Calculated properties

GeKLaSe4 (P21, monoclinic)
functional: HSE06
theoretical band-gap energy: 2.52 eV

Br6Cl2TaTl (P-1, triclinic)
functional: HSE06
theoretical minimum direct energy gap: 2.60 eV
theoretical electronic band gap E_g with SOC included: 2.42 eV

strontium aluminum hydride (SrAl2H2) (P-3m1, trigonal)
functional: r2SCAN
heat of formation: -0.38 eV per atom

Ti2Au2Cd5 (I4/mmm)
functional: PBE, from the Fermi surface
average plasma frequency ω_p: 5.05 eV

barium copper sulfide (BaCuS4) (P4/m, tetragonal)
functional: isotropic Eliashberg theory in PBEsol
superconducting T_c within the isotropic approximation to Eliashberg theory: 0.0 K

rubidium gold oxide (RbAuO2) (Cmcm, orthorhombic)
functional: r2SCAN
V/N: 21.7 Å³/atom
experiment: volume = 20.89 Å³/atom (diffraction)

Pd5AlI2 (I4/mmm)
functional: r2SCAN+rVV10
V/N: 20.2 Å³/atom
experiment: volume = 20.07 Å³/atom (diffraction)

Bi(BF4)F2 (P1)
functional: r2SCAN
magnetization M: 0.00 μB/atom

intermetallic BaPb2 (P-3m1, trigonal)
functional: r2SCAN+rVV10
V/N: 37.1 Å³/atom

YbZnGa (P63/mmc)
functional: r2SCAN
magnetization M: 0.00 μB/atom

Sc2Ir5GaSi2 (P4/mbm)
functional: r2SCAN
V/N: 15.1 Å³/atom

alpha-TeO2 (P41212)
functional: r2SCAN+D4
remark: without LO-TO splitting
highest-frequency Γ mode without LO–TO splitting: 779 cm-1
experiment: highest zone-centre phonon = 784 cm⁻¹ (alpha-TeO2 tetragonal, single crystal, polarized Raman)

potassium barium platinum antimonide (KBa2Pt3Sb3) (P63/mcm, hexagonal)
functional: r2SCAN+rVV10
majority-minus-minority spin polarisation of the current: 0.0 %
√⟨v_F²⟩: 3.49 10⁵ m/s
minimum directional plasma frequency: 1.02 eV
electron mean free path–resistivity product λρ_0: 16.8 10⁻¹⁶ Ω m²
best-axis ρλ product: 11.7 10⁻¹⁶ Ω m²
ρλ along the worst axis: 121.4 10⁻¹⁶ Ω m²

BClO3Sn2 (P321, trigonal)
functional: r2SCAN with spin-orbit coupling
r²SCAN spin-splitting energy ΔE at the VBM: 12 meV
valence-band-edge Rashba constant calculated with r²SCAN: 0.08 eV Å
uniaxial share of the spin texture around the valence band maximum, calculated with r2SCAN: 95 %
overall single-axis fraction of the VBM spin texture (r2SCAN): 34 %
CBM spin splitting (r2SCAN): 36 meV

barium nickel antimonide (BaNi2Sb2) (I4/mmm, tetragonal)
functional: r2SCAN+rVV10
calculated density: 7.36 g/cm^3
energy relative to competing phases: 19 meV/atom
atomization energy per atom: 4.12 eV per atom
Fermi-level density of states: 0.52 per eV per atom

intermetallic TcIrPtBe (P4mm, tetragonal)
functional: r2SCAN
1/α at 30.4 nm (TDDFT): 14.6 nm
1/α at 58.4 nm (TDDFT): 4.5 nm
reflectivity at 30.4 nm (TDDFT): 1.11 %
reflectivity at 58.4 nm (TDDFT): 29.9 %

K2Pb2O3 (I213)
functional: HSE06 with spin-orbit coupling
HSE06 valence-band-edge Rashba constant: 0.10 eV Å
overall single-axis fraction of the CBM spin texture (HSE06): 33 %
direct–fundamental bandgap difference ΔE_g in HSE06 with SOC: 0.01 eV
HSE06-calculated overall uniaxial share of spin polarisation at the valence band edge: 33 %
ΔE_valley (VBM, HSE06): 0.000 meV

HISr (P4/nmm, tetragonal)
functional: HSE06
theoretical band-gap energy: 4.09 eV

intermetallic YPd2Be3 (R-3m, rhombohedral)
functional: PBEsol
V/N: 14.8 Å³/atom

NbWO2F6 (Cm)
functional: r2SCAN+rVV10
majority-minus-minority spin polarisation of the current: 0.0 %
√⟨v_F²⟩: 5.38 10⁵ m/s
minimum directional plasma frequency: 0.09 eV
electron mean free path–resistivity product λρ_0: 37.8 10⁻¹⁶ Ω m²
best-axis ρλ product: 12.6 10⁻¹⁶ Ω m²
maximum plasma frequency: 4.60 eV

Br2GeP2 (P21, monoclinic)
functional: r2SCAN+rVV10
calculated density: 3.63 g/cm^3
energy relative to competing phases: 38 meV/atom
atomization energy per atom: 3.14 eV per atom

lithium lutetium copper silicide (Li2LuCu2Si2) (R-3m, rhombohedral)
functional: r2SCAN
magnetization M: 0.00 μB/atom

intermetallic Ba2PdCd (Amm2, orthorhombic)
functional: r2SCAN
heat of formation: -0.44 eV per atom

sodium barium oxide (Na10Ba2O7) (P-3m1, trigonal)
functional: HSE06
theoretical band-gap energy: 3.46 eV